Cd5SSe3Te (space group R3m) was studied in N12 (remark: doubtful: it includes the strain energy of another functional's geometry), where its formation energy equals -0.33 eV per atom.

Within rev-vdW-DF2, GeSe2 (space group R-3m) is found to have a lowest zone-center optical phonon frequency (negative if imaginary) of 95.61 1/cm.

Within DFT (PBEsol), Zr2TaSiC4 (space group P3m1) is found to have an electronic density of states near the Fermi level (within about 0.2 eV) of 0.385 states/eV per atom, a Voigt–Reuss–Hill shear modulus of 50.62 GPa, a Hill Young's modulus E_H of 138.2 GPa, a second-order elastic constant C11 of 258.1 GPa, a second-order elastic constant C12 of 115.5 GPa and a second-order elastic constant C13 of 122.0 GPa.

LaBiAl2O6 (space group R3) was studied in DFT (LDA), where its formation energy equals -3.15 eV per atom.

Hf2TiZr6Ag3 (space group Cmmm) (-1.5% biaxial strain in the (001) plane) was studied in AM05, where its electronic density of states near the Fermi level (within about 0.4 eV) equals 0.897 states/eV per atom.

MgHg2Zn2S5 (space group Imm2) was studied in hybrid DFT (HSE06), where its mean atomic volume equals 22.8 Å3/atom.

Mn3AgN (space group P-4m2) was studied in DFT (PBEsol), where its a equals 3.904 Å, its cell length c equals 3.786 Å, its ρ_calc equals 8.248 g/cm³ and its mean distance to the closest neighbouring atom equals 2.073 Å.

Within MS-B86bl, SrPd2Al3 (space group P6/mmm) is found to have a mean atomic volume of 19.1 Å3/atom.

wurtzite ZnTe (space group P63mc) (-2.4% biaxial strain in the (10-10) plane) was studied in DFT (PBEsol), where its ΔE vs. the undeformed cell equals 9.759 meV atom⁻¹ and its average in-plane normal stress (+ tensile, − compressive) equals -2.376 GPa.

Within GAM, Pb2Ge3C (space group Cm) is found to have an electronic density of states near the Fermi level (within about 0.2 eV) of 0.193 states/eV per atom.

Ti2GaC (space group R3m) was studied in hybrid DFT (HSE06), where its B_0 equals 154 GPa.

Within SevenNet-0+D3(BJ) (machine-learned potential), Sr2CAs2ClBr (space group Cm) (-1.5% uniaxial strain along [010]) (remark: doubtful: it relaxed to a cell whose proportions differ from the given one's by over 8%) is found to have a ΔE vs. the undeformed cell of -0.059 meV atom⁻¹ and a uniaxial stress (tension positive) of 0.054 GPa.

Ba2CaSb2 (space group P-3m1) was studied in vdW-DF-cx, where its hole eff. mass (directional harmonic avg.) equals 0.255 m₀, its Voigt–Reuss–Hill shear modulus equals 7.45 GPa, its Hill Young's modulus E_H equals 20.62 GPa, its second-order elastic constant C11 equals 40.29 GPa and its second-order elastic constant C12 equals 29.62 GPa.

Within BLYP, lithium peroxide (LiO) (space group P42/mmc) is found to have a mean atomic volume of 11.4 Å3/atom. In experiments on LiO (P63/mmc), the volume is 8.37 Å³/atom (diffraction).

Li2CoSnS4 (space group I-42m) was studied in DFT (r2SCAN), where its hole eff. mass (directional harmonic avg.) equals 1.737 m₀ and its largest atomic spin magnetic moment equals 2.431 Bohr magnetons.

Within DFT (r2SCAN), Ce2Ru2Zn (space group Immm) (on the lattice of La2Ru2Zn) is found to have an electronic density of states near the Fermi level (within about 0.2 eV) of 1.713 states/eV per atom.

Sc4Se5S (space group Fdd2) was studied in DFT (LDA) (remark: doubtful: it includes the strain energy of another functional's geometry), where its formation energy equals -1.86 eV per atom.

Within optB86b-vdW, CuAl2-type Ta2Ni is found to have a formation energy of -0.23 eV per atom.

Within sX-LDA, Mg2CdZnO4 (space group P-4m2) (+3% biaxial strain in the (001) plane) is found to have a computed bandgap of 2.77 eV.

BaCu2Si (space group Pmmn) was studied in hybrid DFT (HSE06), where its electronic density of states near the Fermi level (within about 0.2 eV) equals 0.216 states/eV per atom.

FeIr3 (space group R-3m) was studied in DFT (r2SCAN), where its computed bandgap equals 0.00 eV.

Within MACE-MPA-0+D3(BJ) (machine-learned potential), Cs2Cd3Zr2S8 (space group P-1) is found to have a lowest zone-center optical phonon frequency (negative if imaginary) of 30.57 1/cm.

KLaTe2 (space group R-3m) was studied in DFT (PBEsol), where its computed bandgap equals 1.53 eV.

Zr2Pt2GaAs (space group I-42d) was studied in PET-OMat-S (machine-learned potential), where its lowest zone-center optical phonon frequency (negative if imaginary) equals 88.94 1/cm, its κ_l,avg (300 K) equals 8.909 W/m·K, its κ_L perpendicular to c at room temperature equals 9.274 W/m·K, its κ_L along the c axis at room temperature equals 8.179 W/m·K and its κ_l,avg (300 K, no isotope scattering) equals 9.050 W/m·K.

KTlCu4Nb2S8 (space group Pm) was studied in DFT (PBEsol), where its electron band mass equals 0.78 m₀.

Within PET-MAD-S 1.6+D3(BJ) (machine-learned potential), AuPS2 (space group Cm) is found to have a lowest zone-center optical phonon frequency (negative if imaginary) of 100.5 1/cm.

Ti3B4 (space group Immm) was studied in WC, where its computed bandgap equals 0.00 eV.

Ga6PAs4Sb (space group Pmm2) was studied in DFT (PBEsol), where its formation energy equals -0.27 eV per atom.

Within AFQMC, BTe (space group P-3m1) is found to have a cohesive energy of 4.080 eV per atom.

Pt2CuZn (space group P4/mmm) was studied in MACE-MPA-0 (machine-learned potential), where its B_0 equals 170 GPa.

Within DFT (r2SCAN), titanium arsenide (TiAs) (space group P-6m2) is found to have a ρ_calc of 5.799 g/cm³, a mean distance to the closest neighbouring atom of 2.616 Å, an a of 3.485 Å, a cell length c of 3.343 Å and a mean As-site bond distance (CN = 6) of 2.616 Å.

Within DFT (PBEsol), Ca4MnFeN4 (space group Cm) (remark: not the ground state) is found to have a ρ_calc of 3.671 g/cm³, a mean distance to the closest neighbouring atom of 2.028 Å, an a of 10.68 Å, a length of lattice vector b of 4.926 Å, a cell length c of 6.545 Å and a β (conventional cell) of 120.7 degrees.